HSE06 gives NbV2Ga2 (space group P4/mbm) a near-Fermi-level density of states (DOS, window half-width ≈ 0.4 eV) of 0.402 states/eV per atom.
HSE06 gives BaNiGa3 (space group #107) a computed band-gap energy of 0.00 eV.
HSE06 predicts that a (110)-oriented surface of Rh8Co (space group #139) (11.3 Å slab) (remark: not the ground state; doubtful: it includes the strain energy of another functional's geometry) has a surface energy σ of 2.15 J/m2.
r2SCAN+SOC predicts that neutral V_La in LaPt3Al2 (space group #191) (36 atoms per supercell, pure elements as reference) (remark: doubtful: it includes the strain energy of another functional's geometry) has a defect formation energy of 2.88 eV.
Measurements on Cd2ZnSe3 (alloy, P63mc) find a band gap of 1.99 eV (295 K, photoluminescence). LDA gives Cd2ZnSe3 (space group #44) a computed maximum bandgap in the neighbourhood of the Fermi energy of 0.578 eV and a computed HOMO-LUMO energy gap ΔEHL of 0.578 eV.
BEEF-vdW predicts that Sb_Se in KNa4CuO2Se (space group #123) (1 in every 4 substituted) has a total spin magnetic moment of the cell of 1 Bohr magnetons and a largest on-site spin moment of 0.253 Bohr magnetons.
PET-MAD-S 1.6 (machine-learned potential) gives V2W5C2N5 (space group #156) a Hill-averaged shear modulus GH of 174.9 GPa, a modulus of elasticity (Hill average) of 441.8 GPa, a C11 of 532.7 GPa, a C12 of 179.3 GPa, a C13 of 174.3 GPa and a C33 of 691.7 GPa.
r²SCAN predicts that a (100)-oriented surface of ordered Cd0.4Zn0.6Se (space group #119) (6.1 Å slab) has an IP of 5.79 eV.
GGA-PBEsol gives Ti4SnC2Se (space group #187) a near-Fermi-level density of states (DOS, window half-width ≈ 0.2 eV) of 0.435 states/eV per atom, a Hill-averaged shear modulus GH of 111.2 GPa, a modulus of elasticity (Hill average) of 270.2 GPa, a C11 of 295.8 GPa, a C12 of 89.92 GPa and a C13 of 87.28 GPa.
r²SCAN gives Fr2Na3I5 (space group #12) a Hill-averaged shear modulus GH of 5.72 GPa, a modulus of elasticity (Hill average) of 14.88 GPa, a Poisson's ratio νH in the Hill approximation of 0.301, a vL (polycrystal) of 2.175 km s⁻¹ and a transverse acoustic velocity vT in polycrystalline form of 1.161 km s⁻¹.
LDA predicts that As_Si in Y4SiPTe2 (space group #10) (1 in every 4 substituted) (remark: doubtful: it includes the strain energy of another functional's geometry) has an energy of substitution of -1.75 eV.
HSE06 predicts that a (100)-oriented surface of NaAgN2O4 (space group #43) (5.8 Å slab) (remark: doubtful: the cells may differ in a second way, such as a distortion that only some of them made, so their differences needn't come from the stated change) has an electron affinity (EA) of 2.94 eV.
r²SCAN gives neutral V_N in Y4CNS2 (space group #164) (32 atoms per supercell, pure elements as reference) a defect formation energy of 4.71 eV.
DD-r2SCANH gives neutral V_Se (next to 1 Cd and 3 Zn) in ordered Cd0.2Zn0.8Se0.4Te0.6 (space group #8) (30 atoms/cell) a computed maximum bandgap in the neighbourhood of the Fermi energy of 2.387 eV and a computed HOMO-LUMO energy gap ΔEHL of 2.387 eV.
GGA-PBEsol predicts that a (11-20)-oriented surface of V2CoNiSi2 (space group #166) (3.8 Å slab) has a net spin moment of 0.49 μB/atom.
r²SCAN gives La3Ag2Al7 (space group #166) an E_f of -0.51 eV atom⁻¹.